First-principles data

compound	space group	functional	remark	ω_max(Γ) [cm-1]	measured
CaY2RhO6	P2_1/c	PBEsol+U	without LO-TO splitting	654	-
Na2MgGaF7	Imma	DFT (r2SCAN)	has imaginary modes; without LO-TO splitting	597	-
Rb2MnCl4	I4/mmm	r²SCAN+U+rVV10	without LO-TO splitting	263	-
Ca4ZnCoSi4O14	P-4	r²SCAN+U	without LO-TO splitting	1026	-
InAlN2	Pmc2_1	DFT (r2SCAN)	without LO-TO splitting	724	-
MnGa2S4	I-4	DFT (r2SCAN)	without LO-TO splitting	356	-
L21 Cu2ZrAl	-	DFT (r2SCAN)	without LO-TO splitting	267	-
Na2S2O6·2H2O	Pnma	DFT (r2SCAN)	without LO-TO splitting	3691	-
Ta3O7F	Cmmm	DFT (r2SCAN)	has imaginary modes; without LO-TO splitting	916	-
La2ScTiO6	P2_1/c	r²SCAN+U	without LO-TO splitting	672	-
SrIrIn2	Cmcm	DFT (r2SCAN)	without LO-TO splitting	157	-
calcium-intercalated graphite (CaC6)	-	DFT (r2SCAN)	without LO-TO splitting	1463	highest zone-centre phonon 1510 cm⁻¹ (stage-1 graphite intercalation compound, 300 K, micro-Raman)
Cu2Ge2AsP3	C2	DFT (r2SCAN)	without LO-TO splitting	358	-
YAlSe3	Cmc2_1	r²SCAN+rVV10	without LO-TO splitting	401	-
CuGaGeS4	I-4	DFT (r2SCAN)	without LO-TO splitting	383	-
LaYSe3	Pnma	r²SCAN+rVV10	without LO-TO splitting	228	-